Task: estimate the rev-vdW-DF2 result for delafossite LaCuO2 in R-3m.
Answer: V/N 18.1 A^3/atom
Measurements on it find a volume of 18.10 Å³/atom (diffraction).

Task: estimate the BLYP result for orthorhombic LiBH$_4$ (remark: it relaxed far from the starting structure).
Answer: V/N 9.5 A^3/atom

Q: What does SCAN give for β-PbO$_2$ in P4$_2$/mnm?
A: The V/N is 14.1 A^3/atom.
Measurements on it find a volume of 13.88 Å³/atom (diffraction).

Q: What does PET-MAD (a learned potential that was trained on r2SCAN), at its own relaxed structure and not DFT's give for Ge2 Os1 in C2/m?
A: The V/N is 15.7 A^3/atom.